Computed values

| Compound | Symmetry | System | expt. | Theory | Remark | Result |
|---|---|---|---|---|---|---|
| monoclinic ordered Sc0.6In0.4N | C2/m | - | - | GGA-PBEsol | - | closest atom–atom distance 2.209 Å |
| tetragonal HfZr2N3(001) slab | I4/mmm | 6.8 Å slab | - | GGA-PBE | doubtful: it includes the strain energy of another functional's geometry | surface formation energy 1.4 J/m2 |
| trigonal TiTaNbC3 | P3m1 | - | - | GGA-PBE | - | density of states within about 0.4 eV of the Fermi energy 0.316 states/eV per atom |
| monoclinic Cd3ZnS2Se2 | Cm | - | - | Stillinger-Weber (force field) | - | average volume per atom 25 Å³ per atom |
| LaRu3Ge2 | P6/mmm | - | - | LDA | - | density of states within about 0.4 eV of the Fermi energy 0.889 states/eV per atom |
| trigonal HfNb2 | P-3m1 | - | - | r2SCAN+rVV10 | - | density of states within about 0.2 eV of the Fermi energy 1.425 states/eV per atom |
| orthorhombic TiV2C3 | Immm | - | - | GFN1-xTB (tight binding) | - | transverse elastic wave velocity in the polycrystal 4.628 km/s; θD^el 741.5 K |
| Nd2CuO4 | I4/mmm | - | - | HSEsol | - | total magnetic moment per atom 0.8 Bohr magnetons per atom |
| GeSi5N8 | F-43m | neutral Ge-on-Si antisite (6-fold site), 28-atom cell, from the pure elements | - | GGA-PBEsol | - | formation energy E_f 2.9 eV |
| A15 V3Sn | - | - | - | AM05 | doubtful | density of states within about 0.4 eV of the Fermi energy 1.195 states/eV per atom |
| alpha-GeS | - | nanosheet, 1 monolayer | GeS (Pnma): electron affinity = 4.11 eV (photoemission ionisation energy minus band gap) | LDA | - | conduction band minimum below the vacuum level 3.6 eV |
| orthorhombic ordered Sc0.25Al0.75N | Pmm2 | Sn replacing Al (site 2 of 2), 1 in every 12 substituted | - | GGA-PBE | - | a 3.219 Å; unit-cell parameter b 6.497 Å; lattice constant c 4.545 Å; mean distance between the dopant and its 4 nearest neighbours 2.087 Å; change in average atomic volume 2.547 % |
| HfZr3N4 | C2/m | neutral Hf vacancy, 32-atom cell | - | GGA-PBEsol | - | density of states within about 0.4 eV of the Fermi energy 0.266 states/eV per atom |
| HfGa2-type TiAl2(001) slab | - | 6.1 Å slab | - | vdW-DF-cx | doubtful | density of states within about 0.2 eV of the Fermi energy 0.425 states/eV per atom |
| tetragonal BiOI | - | - | band gap = 1.74 eV (matlockite, indirect) | HSE06@PBE | - | computed bandgap 2.3 eV |
| ordered In0.5Ga0.5Te | - | Ge replacing Ga in a sheet, with 25% germanium | - | r²SCAN | doubtful | workfunction 4.3 eV |